Benchmark for SrI2 (Pbca)

Cohesive energy
- calculated, r2SCAN+rVV10: 3.56 eV/atom
- calculated, r²SCAN: 3.38 eV/atom
- calculated, diffusion Monte Carlo on cohesion (with LDA's fixed nodes): 3.46 eV/atom
- lab: 224.2 kcal/mol, or 3.241 eV per atom
- lab: 3.23 eV per atom (heats of formation)
- lab: 225.5 kcal/mol, or 3.26 eV per atom (experimental atomization energy per formula unit)
- lab: 234.3 kcal/mol, or 3.387 eV per atom (298 K)

Density
- calculated, HSEsol: 4.65 g/cm³
- calculated, HSE06+D3: 4.82 g/cm³
- calculated, r²SCAN: 4.43 g/cm³
- calculated, HSE06: 4.397 g/cm³
- calculated, r2SCAN+rVV10: 4.59 g/cm³
- lab: 4.41 g/cm³

Formation energy
- calculated, HSE06: -1.966 eV/atom
- calculated, r2SCAN+D3(BJ): -2.21 eV/atom
- calculated, r2SCAN+rVV10: -1.941 eV/atom
- calculated, r²SCAN: -1.947 eV/atom
- calculated, PBEsol: -1.91 eV/atom
- calculated, HSE06+D3: -1.927 eV/atom
- calculated, AM05: -2.064 eV/atom
- calculated, PET-OMat-S (machine-learned potential): -1.829 eV/atom
- calculated, HSEsol: -1.889 eV/atom
- lab: -570 kJ/mol, or -1.97 eV/atom (formation enthalpy, 298 K)

Volume
- calculated, HSEsol: 40.63 Å³/atom
- calculated, r²SCAN: 42.69 Å³/atom
- calculated, HSE06+D3: 39.2 Å³/atom
- calculated, PET-OMat-S+D3(BJ) (machine-learned potential): 40.71 Å³/atom
- calculated, HSE06: 42.98 Å³/atom
- calculated, PBEsol: 40.34 Å³/atom
- calculated, r2SCAN+D3(BJ)-ATM: 41.7 Å³/atom
- calculated, r2SCAN+rVV10: 41.18 Å³/atom
- lab: 41.45 Å³/atom (diffraction)
- lab: 41.18 Å³/atom (diffraction)